Calculated properties

Calculations on tetragonal LiCa<sub>2</sub>FeN<sub>2</sub> (P4<sub>2</sub>/mnm, #136) with r2SCAN (remark: without LO-TO splitting) yield a highest-frequency Γ mode without LO–TO splitting of 713 cm-1.
With HSEsol, we obtain for monoclinic Pb<sub>2</sub>TeBr<sub>2</sub> (C2/m, #12) (remark: without LO-TO splitting) a highest-frequency Γ mode without LO–TO splitting of 154 cm-1.
With r2SCAN, we obtain for Na2Ge(OH)6 (P-3) (remark: without LO-TO splitting) a highest-frequency Γ mode without LO–TO splitting of 3694 cm-1.
With HSE06, we obtain for monoclinic LuYO<sub>2</sub>(O<sub>2</sub>) (Cm, #8) (remark: without LO-TO splitting) a highest-frequency Γ mode without LO–TO splitting of 995 cm-1.
Calculations on SrTi2O5 (Pnma) with r2SCANh (remark: without LO-TO splitting) yield a highest-frequency Γ mode without LO–TO splitting of 933 cm-1.
With PBE0, we obtain for orthorhombic SrZrO<sub>3</sub> (Pnma, #62) (remark: without LO-TO splitting) a highest-frequency Γ mode without LO–TO splitting of 799 cm-1.
With HSEsol, we obtain for monoclinic Cs<sub>2</sub>Mg<sub>3</sub>SnP<sub>4</sub> (Cm, #8) (remark: without LO-TO splitting) a highest-frequency Γ mode without LO–TO splitting of 368 cm-1.
Calculations on Sr2MnHfO6 (I4/m) with r2SCAN (remark: without LO-TO splitting) yield a highest-frequency Γ mode without LO–TO splitting of 828 cm-1.
Calculations on α-Ga<sub>2</sub>O<sub>3</sub> with HSE06 (remark: without LO-TO splitting) yield a highest-frequency Γ mode without LO–TO splitting of 708 cm-1. Measurements on Ga2O3 (corundum, R-3c) find a highest zone-centre phonon of 686.7 cm⁻¹ (film, Raman scattering).
With HSE06, we obtain for ZnMoO4 (P-1) (remark: without LO-TO splitting) a highest-frequency Γ mode without LO–TO splitting of 1030 cm-1. Measurements on ZnMoO4 (P2/c) find a highest zone-centre phonon of 878 cm⁻¹ (powder, FT-Raman).
Calculations on tetragonal Sr<sub>3</sub>Ta<sub>2</sub>O<sub>8</sub> (I4<sub>1</sub>/a, #88) with r2SCAN (remark: without LO-TO splitting) yield a highest-frequency Γ mode without LO–TO splitting of 810 cm-1.
Calculations on orthorhombic Hg<sub>2</sub>SiO<sub>4</sub> (Pnma, #62) with HSE06 (remark: without LO-TO splitting) yield a highest-frequency Γ mode without LO–TO splitting of 954 cm-1.
Calculations on monoclinic BiO<sub>2</sub> (C2/c, #15) with r2SCANh (remark: without LO-TO splitting) yield a highest-frequency Γ mode without LO–TO splitting of 683 cm-1.
With HSE06, we obtain for pyrochlore Y<sub>2</sub>Ti<sub>2</sub>O<sub>7</sub> (remark: without LO-TO splitting) a highest-frequency Γ mode without LO–TO splitting of 801 cm-1.
With r2SCAN, we obtain for tetragonal Ag<sub>2</sub>CuAsS<sub>4</sub> (I-4, #82) (remark: without LO-TO splitting) a highest-frequency Γ mode without LO–TO splitting of 350 cm-1.
With r2SCAN, we obtain for ilmenite-type ZnGeO<sub>3</sub> (R-3, #148) (remark: without LO-TO splitting) a highest-frequency Γ mode without LO–TO splitting of 708 cm-1.
Calculations on tetragonal Ca<sub>3</sub>MgSe<sub>4</sub> (P4/mmm, #123) with HSEsol (remark: without LO-TO splitting) yield a highest-frequency Γ mode without LO–TO splitting of 240 cm-1.
With r2SCANh, we obtain for thortveitite-type Mg<sub>2</sub>As<sub>2</sub>O<sub>7</sub> (remark: without LO-TO splitting) a highest-frequency Γ mode without LO–TO splitting of 1033 cm-1. Measurements on it find a highest zone-centre phonon of 1006 cm⁻¹ (powder, highest infrared absorption maximum).
Calculations on tetragonal SrSmCoO₄ (I4mm, tetragonal) with r2SCAN+U (remark: without LO-TO splitting) yield a highest-frequency Γ mode without LO–TO splitting of 635 cm-1.
Calculations on rhombohedral Mg<sub>3</sub>Si<sub>9</sub>B<sub>36</sub>C (R3m, #160) with r2SCAN (remark: without LO-TO splitting) yield a highest-frequency Γ mode without LO–TO splitting of 1092 cm-1.
Calculations on hexagonal Na<sub>2</sub>O<sub>2</sub> (P-62m, #189) with r2SCAN0 (remark: without LO-TO splitting) yield a highest-frequency Γ mode without LO–TO splitting of 944 cm-1. Experimentally, it has a highest zone-centre phonon of 794 cm⁻¹ (powder, Raman).
With HSEsol, we obtain for cubic ordered Mg<sub>0.75</sub>Zn<sub>0.25</sub>Te (P-43m, #215) (remark: without LO-TO splitting) a highest-frequency Γ mode without LO–TO splitting of 279 cm-1.
With r2SCAN+U, we obtain for monoclinic Na<sub>2</sub>LiTiF<sub>6</sub> (P2<sub>1</sub>/c, #14) (remark: without LO-TO splitting) a highest-frequency Γ mode without LO–TO splitting of 554 cm-1.
Calculations on orthorhombic CaZnO<sub>2</sub> (Pmc2<sub>1</sub>, #26) with HSE06 (remark: without LO-TO splitting) yield a highest-frequency Γ mode without LO–TO splitting of 559 cm-1.